compound, space group, case, functional, result, measured
lanthanum ferrite, #74, -, r²SCAN+rVV10, density of states within about 0.4 eV of the Fermi energy 0.189 states/eV per atom; spin polarisation of the electronic states near the Fermi level -31.43 %; largest atomic spin magnetic moment 4.025 Bohr magnetons, "LaFeO3 (orthorhombic perovskite, Pnma): ordered moment 4.6 μB (for Fe)"
Hf4RhAu, #123, "Ti incorporated on the Hf sublattice (TiHf) (13-fold site), 1 in 16", r²SCAN+SOC, density of states within about 0.4 eV of the Fermi energy 0.557 states/eV per atom, -
L1₁-ordered PtCu, -, -, SG4, density of states within about 0.4 eV of the Fermi energy 0.563 states/eV per atom, -
Sr2Rh5Zn5, #47, -, HSE12, density of states within about 0.4 eV of the Fermi energy 0.312 states/eV per atom, -
Ba2Mg4Sn3Ge, #21, "Au incorporated on the Mg sublattice (AuMg) (site 3 of 3), 1 in 12", vdW-DF2, density of states within about 0.4 eV of the Fermi energy 0.343 states/eV per atom, -
alpha-NbPt3, -, "Au incorporated on the Pt sublattice (AuPt) (site 2 of 2), 1 in 24", r²SCAN+SOC, density of states within about 0.4 eV of the Fermi energy 0.542 states/eV per atom, -
D019 WIr3, -, "Pt incorporated on the W sublattice (PtW), 1 in 6", GAM, density of states within about 0.4 eV of the Fermi energy 0.735 states/eV per atom, -
HfTaS2Se2, #8, "Bi incorporated on the Se sublattice (BiSe) (next to 3 Ta), 1 in 12", HSE06+D3(BJ), density of states within about 0.4 eV of the Fermi energy 0.211 states/eV per atom, -
Ca2AgIn8, #123, -, HSEsol, density of states within about 0.4 eV of the Fermi energy 0.366 states/eV per atom, -
Ta4Mo3, R-3m, "neutral Mo-on-Ta antisite (site 1 of 2), 28-atom cell", r²SCAN, density of states within about 0.4 eV of the Fermi energy 0.702 states/eV per atom, -
W2V2S7Se, P3m1, "neutral V-on-W antisite (site 2 of 2), 36-atom cell", rVV10, density of states within about 0.4 eV of the Fermi energy 0.336 states/eV per atom; spin polarisation of the electronic states near the Fermi level -17.56 %; total magnetic moment per cell 5.157 Bohr magnetons; largest atomic spin magnetic moment 0.796 Bohr magnetons, -
LaNiIn, #157, "Pd incorporated on the Ni sublattice (PdNi) (6-fold site), 1 in 9", HSE, density of states within about 0.4 eV of the Fermi energy 0.564 states/eV per atom, -